Calculated properties

Compound & Symmetry & System & Theory & Remark & V/N [Å³/atom] & lab value \\
\hline
Pd & - & at 20 GPa & PBEsol & - & 13.4 & Pd (Fm-3m) at ambient pressure: volume 14.75 Å³/atom (diffraction) \\
hcp Cd & - & at 4 GPa & SevenNet-0 (machine-learned potential) & doubtful: the cell's symmetry or starting geometry may have kept it from a lower structure & 21.0 & Cd (P63/mmc) at ambient pressure: volume 21.59 Å³/atom (diffraction) \\
MgZnO$_{2}$ & P4/mmm, no. 123 & +0.8% biaxial strain in the (110) plane & rigid-ion Morse (force field) & - & 9.4 & - \\
delta-HAlO$_{2}$ & Pmn2$_{1}$, no. 31 & +1.5% biaxial strain in the (001) plane & r²SCAN+rVV10 & - & 7.1 & unstrained HAlO2 (Pmn21): volume 7.05 Å³/atom (diffraction) \\
rock-salt YAs & Fm-3m & - & PET-OMat-S (machine-learned potential) & - & 24.8 & volume 24.21 Å³/atom (diffraction) \\
B11 ZrAg & P4/nmm & - & AM05 & - & 19.4 & volume 19.85 Å³/atom (diffraction) \\
B2 IrAl & - & at 8 GPa & PET-MAD-S 1.6 (machine-learned potential) & - & 13.0 & - \\
B$_{4}$Sb$_{3}$P & P$\bar{4}$3m, no. 215 & - & PBE & - & 16.5 & - \\
KTaSe$_{3}$ & Pm$\bar{3}$m, no. 221 & - & PBE & - & 26.7 & - \\
niningerite (MgS) & - & - & r2SCAN & - & 17.5 & volume 17.61 Å³/atom (diffraction) \\
rhombohedral BaTiO$_{3}$ & R3m, no. 160 & at 7.5 GPa & rigid-ion Morse (force field) & doubtful & 12.3 & BaTiO3 (R3m) at ambient pressure: volume 12.84 Å³/atom (diffraction) \\
wurtzite BP & P6$_{3}$mc, no. 186 & -3.6% biaxial strain in the (11-20) plane & PBEsol & - & 10.8 & unstrained BP (F-43m): volume 11.68 Å³/atom (diffraction) \\
wurtzite ZnTe & P6$_{3}$mc, no. 186 & at 3 GPa & PET-OMAD-S (machine-learned potential) & - & 26.5 & ZnTe (P63mc) at ambient pressure: volume 27.59 Å³/atom (diffraction) \\
hexagonal close-packed Ag & - & - & PBE & - & 17.9 & volume 17.81 Å³/atom (diffraction) \\
TiSi2-type RuAl$_{2}$ & - & - & PET-OMAD-S (machine-learned potential) & - & 13.7 & - \\
rock-salt TaC & Fm-3m & +0.5% biaxial strain in the (001) plane & revPBE & - & 11.4 & unstrained TaC (Fm-3m): volume 11.04 Å³/atom (diffraction) \\
GaAs & - & - & PBE+D4 & - & 22.7 & volume 22.59 Å³/atom (diffraction) \\
body-centered cubic Ta & - & - & AM05 & - & 17.6 & volume 18.06 Å³/atom (diffraction) \\
Mg$_{2}$AgRh & Fm$\bar{3}$m, no. 225 & - & BLYP & - & 17.3 & - \\
Heusler ScPd$_{2}$Al & Fm$\bar{3}$m, no. 225 & - & LDA & - & 15.2 & - \\
WHfC$_{2}$ & P$\bar{6}$m2, no. 187 & - & optB88-vdW & - & 13.3 & - \\
TaMo$_{3}$N$_{4}$ & P$\bar{6}$m2, no. 187 & - & r2SCAN & - & 10.2 & - \\
Pb$_{2}$SnSSe$_{2}$ & I4mm, no. 107 & - & PBEsol & - & 26.8 & - \\
rock-salt ZrC & Fm-3m & at 4 GPa & SCAN & - & 12.8 & ZrC (Fm-3m) at ambient pressure: volume 12.98 Å³/atom (298 K, diffraction) \\